Computed values

With r²SCAN, we obtain for Y3Fe7Al2 (R-3m) an elastic shear modulus of 63.5 GPa, an elastic modulus of 155 GPa, a Poisson's coefficient ν of 0.22, a crystal density of 6.06 g/cm^3, a bulk modulus of elasticity of 94.1 GPa and an A^U of 0.06.
Calculations on beta-YbAlB4 with r²SCAN yield an Yb-5d N(E_F) per eV per Yb atom of 0.15, an Yb-4f N(E_F) per eV per Yb atom of 1.11, an Al-3p N(E_F) per eV per Al atom of 0.046 and a B-2p N(E_F) per eV per B atom of 0.11.
With r²SCAN, we obtain for Cr5Rh6As (Immm) an average Bader volume of Cr of 10.4 Å3, an average Bader volume of Rh of 16.5 Å3 and an average Bader volume of As of 13.4 Å3.
With r²SCAN, we obtain for Sr4ZnGa3 (Imm2) a Sr-4d N(E_F) per eV per Sr atom of 0.79, a Zn-3d N(E_F) per eV per Zn atom of 0.009, a Ga-4s N(E_F) per eV per Ga atom of 0.021 and a Ga-4p N(E_F) per eV per Ga atom of 1.01.
Experimentally, SbF3 (Ama2) has an optical gap of 4.3 eV (UV-vis-NIR absorption edge). With HSE06, we obtain for SbF3 (C2/m) a theoretical smallest direct gap of 6.04 eV, a theoretical E_gap with SO coupling of 5.37 eV and a theoretical SOC-corrected minimum direct gap of 6.00 eV.
Calculations on S2I2O11 (Pna2_1) with r2SCAN+rVV10 yield a volume per atom of 14.3 Å³/atom.
With r²SCAN, we obtain for Sc8CSe3S3 (R-3m) an average Bader volume of Sc of 12.7 Å3, an average Bader volume of C of 19.0 Å3, an average Bader volume of Se of 30.1 Å3 and an average Bader volume of S of 26.6 Å3.
Calculations on Cu2Au2In (C2/m) with r²SCAN yield a reflectivity (450 nm) of 59 %, a reflectivity (550 nm) of 61 %, a reflectivity (633 nm) of 72 % and a reflectivity (650 nm) of 74 %.
Calculations on La2RuGe2 (C2/m) with r²SCAN yield a theoretical VBM–CBM gap of 0.00 eV.
With r2SCAN+rVV10, we obtain for RbTlI2 (R-3m) a minimum Tl–I interatomic distance of 3.51 Å and a minimum Rb–I interatomic distance of 3.62 Å.
With r2SCAN+rVV10 shifted to the HSE06 gap, we obtain for RbLi2PSe4 (I-42m) a theoretical absorption threshold measured from the band-gap energy of 0.91 eV, a direct optical absorption onset E_onset at 10 μm⁻¹ of 4.07 eV, a direct absorption coefficient at 589 nm of 0.00 per μm and an ideal solar conversion efficiency of a 0.5 micron thick PV cell without phonon-assisted absorption of 3.2 %.
Calculations on Li4PdSnO6 (C2) with r2SCAN shifted to the HSE06 gap yield a direct optical absorption onset E_onset at 1 μm⁻¹ of 3.96 eV, a theoretical absorption threshold measured from the band-gap energy of 0.32 eV, a direct optical absorption onset E_onset at 10 μm⁻¹ of 4.14 eV, a direct absorption coefficient at 589 nm of 0.00 per μm and an ideal solar conversion efficiency of a 0.5 micron thick PV cell without phonon-assisted absorption of 0.1 %.
With r²SCAN, we obtain for Cs2PaW3O12 (R-3m) a Pa-6d N(E_F) per eV per Pa atom of 0.039, a Pa-5f N(E_F) per eV per Pa atom of 0.80, a W-5d N(E_F) per eV per W atom of 1.47 and an O-2p N(E_F) per eV per O atom of 0.11.
With r2SCAN+rVV10, we obtain for Tl3InSe2 (C2/m) a minimum In–Se interatomic distance of 2.81 Å and a minimum Tl–Se interatomic distance of 2.98 Å.
With r²SCAN, we obtain for Mg5GaSn4 (P4/mmm) a gallium electric field gradient (V_zz) of -2.75 ×10²¹ V/m², an electric field gradient asymmetry η at the gallium nucleus of 0.00, a magnitude of e²qQ/h at the Ga site of 11.4 MHz and a maximum gallium nuclear quadrupole resonance (NQR) frequency of 5.70 MHz.
With r2SCAN+rVV10 shifted to the HSE06 gap, we obtain for Tl3LaTm2Te6 (C2/m) a long-wavelength limit of the optical refractive index n_∞ of 2.97, a high-frequency dielectric constant of 8.85, an index of refraction n for 589 nm light of 3.45, a long-wavelength Δn of 0.061, a birefringence at 589 nm of 0.060 and a direct optical absorption onset E_onset at 1 μm⁻¹ of 2.34 eV.